## YNiCuSi2 in I-4m2
r2SCAN results
formation energy: -0.75 eV atom⁻¹

## Ba3SbBO3 in P63/mmc
r²SCAN+rVV10 results
formation energy: -2.57 eV atom⁻¹

## Tl3S2 in Pm
r²SCAN+rVV10 results
formation energy: -0.37 eV atom⁻¹

## Sr14Nb6O29 in P1
HSE06 results
formation energy: -2.95 eV atom⁻¹

## Tb2OCl3 in C2/m
r²SCAN+rVV10 results
formation energy: -3.00 eV atom⁻¹

## ordered Mg0.2Cd0.8Se in I-4
r²SCAN+rVV10 results
formation energy: -0.87 eV atom⁻¹

## CsLi2BS3 in Pnma
r2SCAN results
formation energy: -1.25 eV atom⁻¹

## Bi3AsSe2 in C2/c
PBEsol results
formation energy: -0.15 eV atom⁻¹

## Na4Ni3Sb2O10 in C2/m
r²SCAN+U results
formation energy: -1.70 eV atom⁻¹

## SrLaGa3 in Cmcm
r²SCAN+rVV10 results
formation energy: -0.69 eV atom⁻¹

## B1 ScAs
r2SCAN results
formation energy: -1.59 eV atom⁻¹
experiment: formation enthalpy = -268 kJ/mol (298 K, thermochemical tables)

## Sm2Al3Ge4 in Cmce
r2SCAN results
formation energy: -0.50 eV atom⁻¹